Within CAM-B3LYP, TlIrZrMg in No. 216 is found to have a calculated smallest valence-to-conduction band gap at the same k-point of 3.956 eV.
Within HSE06 hybrid DFT, marcasite FeS2 in Pnnm (at 8 GPa) is found to have a calculated energy gap of 2.2 eV.
ordered In$_{0.5}$Ga$_{0.5}$As$_{0.25}$Sb$_{0.75}$ in No. 115 was studied in rev-vdW-DF2 (remark: doubtful: the cell isn't fully relaxed), where its heat of formation equals -0.1 eV per atom.
Within r2SCAN meta-GGA, Al$_{2}$RuRh in No. 225 is found to have a mass per unit volume of 8.128 g/cm^3, an average nearest-neighbor distance ⟨d$_{NN}$⟩ of 2.577 Å, an a of 5.951 Å and a mean bond length between the Ru site and its 8 nearest neighbours of 2.577 Å.
Within HSE06 hybrid DFT, ZnMnGe in No. 129 (remark: not the ground state) is found to have a calculated energy gap of 0.0 eV.
Within DFT (PBEsol), CuIrSr$_{2}$ in No. 160 is found to have a mass per unit volume of 5.967 g/cm^3, an average nearest-neighbor distance ⟨d$_{NN}$⟩ of 2.779 Å, an a of 4.245 Å, a c lattice constant of 23.06 Å and a mean bond length between the Ir site and its 3 nearest neighbours of 2.451 Å.
GaSn$_{2}$Zr in No. 139 was studied in r2SCAN+D3(BJ)-ATM, where its calculated energy gap equals 0.0 eV.
Within r2SCAN meta-GGA, InZrHf$_{2}$C in No. 123 is found to have a mass per unit volume of 10.32 g/cm^3, an average nearest-neighbor distance ⟨d$_{NN}$⟩ of 2.441 Å, an a of 4.492 Å, a c lattice constant of 4.584 Å and a mean bond length between the Zr site and its 2 nearest neighbours of 2.292 Å.
Al$_{3}$P$_{2}$As in No. 21 was studied in r2SCAN+SOC, where its electron band mass equals 0.31 m_e.
Within DFT (PBEsol), Nb$_{2}$Hf$_{2}$N$_{3}$ in No. 139 is found to have a softest optical mode frequency at q = 0 (negative if unstable) of 135.3 1/cm, a phonon-limited basal-plane resistivity at room temperature of 22.80 μΩ-cm, a phonon contribution to the c-axis resistivity at room temperature of 21.66 μΩ-cm, an electron-phonon coupling parameter of 0.511 and an electron mean free path at room temperature of 5.627 nm.
Al$_{4}$ZrSc in No. 216 was studied in DFT (PBEsol), where its cell volume per atom equals 18 Å³/atom.
Within HSE06 hybrid DFT, CdAuCsSe$_{2}$ in No. 67 (ε$_{biax}$ = +1.5% in the (001) plane, all other strains zero) is found to have a calculated smallest valence-to-conduction band gap at the same k-point of 3.137 eV.
chalcopyrite silver gallium selenide (at 6 gigapascals) was studied in DFT (PBEsol) (remark: without LO-TO splitting), where its highest Γ-point phonon frequency equals 273 1/cm. Measurements on AgGaSe2 (I-42d) at ambient pressure find a highest zone-centre phonon of 252.1 cm⁻¹ (polarised infrared spectroscopy).
GaAlSb2 in Pmm2 was studied in DFT (PBEsol) (remark: doubtful), where its electron band mass equals 0.04 m_e.
Within HSE06 hybrid DFT, NaKTeBr$_{6}$ in No. 149 (uniaxial strain ∥ [11$\bar{2}$0]: +0.5%) is found to have a calculated smallest valence-to-conduction band gap at the same k-point of 3.310 eV.
Co$_{3}$Mn in No. 221 was studied in HSE06 hybrid DFT, where its magnetization M equals 2.4 μB/atom. As measured, Co0.75Mn0.25 (alloy, Fm-3m) has a saturation moment per atom of 0.5 μB (magnetisation).
Within HSE06 hybrid DFT, AlPd$_{2}$Zr$_{2}$Sb in No. 122 is found to have a softest optical mode frequency at q = 0 (negative if unstable) of 110.9 1/cm.
GeH3Cl in Cmc21 (at 3 GPa) was studied in HISS, where its calculated smallest valence-to-conduction band gap at the same k-point equals 6.712 eV.
Within r2SCAN meta-GGA, IrNbTaV in No. 216 is found to have a softest optical mode frequency at q = 0 (negative if unstable) of 152.1 1/cm.
Within r2SCAN meta-GGA, rock salt hafnium nitride in No. 225 is found to have an electronic DOS in a window of about ±0.4 eV centered on the Fermi energy of 0.288 states/eV per atom, a Hill-averaged shear modulus G$_{H}$ of 171.6 GPa, a Hill Young's modulus E$_{H}$ of 430.5 GPa, a C11 of 639.1 GPa, a C12 of 119.0 GPa and a C44 of 129.1 GPa. Measurements on it find a shear modulus of 202 GPa (cubic), a Young's modulus of 420 GPa (ceramic, 298 K, 5% porosity), a C11 of 679 GPa (295 K, neutron scattering), a C12 of 119 GPa (295 K, neutron scattering) and a C44 of 150 GPa (rock salt).
Within DFT (PBEsol), BeK$_{2}$O$_{2}$ in No. 139 is found to have a softest optical mode frequency at q = 0 (negative if unstable) of 84.04 1/cm, a ⟨ε$_{∞}$⟩ of 2.618, a polarization-averaged long-wavelength refractive index of 1.618 and an extraordinary minus ordinary refractive index of 0.027.
Pd$_{2}$ZrSr in No. 123 was studied in DFT (PBEsol) (remark: doubtful), where its average Fermi velocity equals 4.038 10⁵ m/s.
ordered PbGe$_{0.5}$Sn$_{0.5}$ in No. 156 (biaxially strained by -1.6% in the (0001) plane) was studied in r2SCAN meta-GGA, where its a equals 4.541 Å, its c lattice constant equals 15.43 Å, its mass per unit volume equals 7.303 g/cm^3, its average nearest-neighbor distance ⟨d$_{NN}$⟩ equals 2.779 Å, its distance from tin to the closest atom in its first coordination shell equals 2.800 Å and its longest Sn bond length in the first coordination shell equals 2.868 Å.
Within DFT-LDA, ordered Cd$_{0.5}$Zn$_{0.5}$Se in No. 26 is found to have a heat of formation of -0.6 eV per atom.
Pd$_{3}$NiRu$_{4}$Si$_{4}$ in No. 121 was studied in HSE06 hybrid DFT, where its electronic DOS in a window of about ±0.4 eV centered on the Fermi energy equals 0.369 states/eV per atom, its degree of spin polarisation around E$_{F}$ equals -23.37 % and its largest on-site spin moment equals 1.079 μB.
ZnPtHfMg in No. 216 (biaxially strained by +1.5% in the (001) plane) was studied in MACE-MPA-0 (machine-learned potential) (remark: without LO-TO splitting), where its highest Γ-point phonon frequency equals 257 1/cm.
Al$_{5}$Ge in No. 65 was studied in r2SCAN meta-GGA, where its electron-phonon coupling parameter equals 0.708 and its electron mean free path at room temperature equals 11.16 nm.
Within r2SCAN meta-GGA, PdRb$_{2}$F$_{6}$ in No. 164 (lattice parameters set to K$_{2}$PdF$_{6}$ values) is found to have an average nearest-neighbor distance ⟨d$_{NN}$⟩ of 2.111 Å and a mean bond length between the Rb site and its 12 nearest neighbours of 2.868 Å.
Within DFT (PBEsol), Pd$_{2}$V in No. 63 (lattice parameters set to VCu$_{2}$ values) is found to have an average nearest-neighbor distance ⟨d$_{NN}$⟩ of 2.517 Å and a mean bond length between the Pd site and its 12 nearest neighbours of 2.565 Å.
Within r2SCAN meta-GGA, SnAlZn$_{2}$Ba in No. 42 (remark: doubtful: the k-mesh, or the interpolation on it, may be too coarse) is found to have an a of 6.552 Å and a b lattice parameter of 6.589 Å.
ordered Cs$_{1.5}$Rb$_{0.5}$LiP in No. 6 was studied in HSE06 hybrid DFT (remark: without LO-TO splitting), where its highest Γ-point phonon frequency equals 502 1/cm.
ordered Sc$_{0.5}$Ga$_{0.5}$N in No. 166 (+2.4% [11$\bar{2}$0] uniaxial strain, lateral dimensions fixed) was studied in r2SCAN meta-GGA, where its calculated smallest valence-to-conduction band gap at the same k-point equals 3.069 eV.